Calculated properties

According to r²SCAN+D3(BJ), a neutral Y-on-Nb antisite in YNbO4 [P2/c] (24-atom cell) has a computed widest gap near the Fermi level of 3.959 eV and a computed gap between filled and empty levels of 0.023 eV. Experiment gives undoped YNbO4 (C2/c) an optical gap of 4.4 eV (luminescence excitation spectrum).

At the HSE06@PBE level, a V$_\text{W}^{×}$ center (site 1 of 2) in NaLaW$_{2}$O$_{8}$ (sodium lanthanum tungstate) [C2, No. 5] (periodic cell with 24 atoms) (remark: doubtful) shows a computed widest gap near the Fermi level of 2.207 eV. In the lab, undoped NaLaW2O8 (I41/a) shows an optical gap of 4.07 eV (powder, UV absorption spectroscopy).

According to HSEsol, a sheet of In2SeS has a computed widest gap near the Fermi level of 2.210 eV and a computed gap between filled and empty levels of 2.210 eV.

At the DFT (PBEsol) level, a N$_\text{O}$ center (site 6 of 7) in ordered W$_{0.75}$Mo$_{0.25}$O$_{3}$ [Cm, No. 8] (4.17% N doping) (remark: doubtful: this method may have relaxed the cell to another structure than the given one) shows a computed widest gap near the Fermi level of 0.561 eV and a computed gap between filled and empty levels of 0.000 eV.

At the DFT (PBEsol) level, GeSi$_{2}$ [C2/m, No. 12] shows a computed widest gap near the Fermi level of 0.468 eV and a computed gap between filled and empty levels of 0.468 eV.

At the DFT (PBEsol) level, InAlSb2 [P3m1] shows a computed widest gap near the Fermi level of 0.344 eV and a computed gap between filled and empty levels of 0.344 eV.

At the HSE06 hybrid DFT level, AgP2BiSe6 [R-3] shows a computed widest gap near the Fermi level of 2.040 eV and a computed gap between filled and empty levels of 2.040 eV. Experiment gives it a band gap of 1.6 eV (an indirect gap, at 20 K, by optical transmission, on a thin flake).

According to PBE+D3(BJ), a Se$_\text{i}^{×}$ center in GaIn$_{5}$Se$_{5}$S [P3m1, No. 156] (periodic cell with 36 atoms) has a computed widest gap near the Fermi level of 0.382 eV and a computed gap between filled and empty levels of 0.382 eV.